Calculated properties

| formula | symmetry | system | functional | remark | result | experiment |
|---|---|---|---|---|---|---|
| PtAu2Al | I-4m2 | - | r²SCAN | without LO-TO splitting | maximum zone-center phonon frequency (no LO-TO splitting) 176 cm-1 | - |
| WCo2Ni | I4/mmm | - | EAM (force field) | doubtful: it relaxed to a cell whose proportions differ from the given one's by over 8% | c11 171.2 GPa; c12 285.9 GPa; c13 178.0 GPa; c33 264.6 GPa; c44 95.38 GPa | - |
| WB | Cmcm | in the unit cell of CrB | revTPSS | - | theoretical band gap 0.0 eV | unstrained WB (I41/amd): band gap 0 eV (a metal, no gap) |
| wurtzite AlAs | - | +2.4% [0001] uniaxial strain | AM05 | - | total energy per atom referenced to zero strain 5.266 meV atom⁻¹; uniaxial stress (+ tensile, − compressive) 3.081 GPa | - |
| GeSi2 | Imma | -0.5% [010] uniaxial strain | LDA | - | total energy per atom referenced to zero strain 0.254 meV atom⁻¹; uniaxial stress (+ tensile, − compressive) -0.776 GPa | - |
| TiWGe4 | F222 | - | LDA | - | electronic density of states near the Fermi level (within about 0.2 eV) 0.476 states/eV per atom | - |
| Ba2O5I | C2 | - | HSE06 | - | theoretical band gap 0.0 eV | - |
| La2Au | P-3m1 | - | r²SCAN | - | cell volume per atom 33 A^3/atom | - |
| ScZn2 | P-62m | - | HSE06 | - | cell volume per atom 18 A^3/atom | - |
| NaTiFeBiO6 | R3 | - | SevenNet-0 (machine-learned potential) | - | B0 91 GPa | - |
| Sc2HfCu | P4/mmm | -1% uniaxial strain along [001] | PBEsol | - | lowest optical phonon frequency at Γ (imaginary shown as negative) 106.2 cm-1 | - |
| ordered Mg0.5Cd0.5Se | Pmmn | - | PBEsol | doubtful | static k value 27 | - |